First-principles data

r2SCAN meta-GGA gives FePdSrSb2 in F222 a theoretical Eg of 0.00 eV.

HSE06 hybrid DFT predicts that barium zinc tungstate in R-3m has a theoretical minimum direct energy gap of 4.619 eV.

r2SCAN meta-GGA predicts that CoFe3N4 in P-43m (+1.5% biaxial (001) strain at constant perpendicular cell length) has a DOS within ~0.2 eV of EF of 0.458 states/eV per atom and a mean in-plane stress (negative in compression) of 8.835 GPa.

DFT (PBEsol) predicts that UCuP2 in I4/mmm (+3% biaxial strain in the (001) plane) has a magnetization M of 0.36 μB per atom. When UCuP2 (I4/mmm) is measured, the net moment is 0.245 μB/atom (by magnetic measurements, on a single crystal).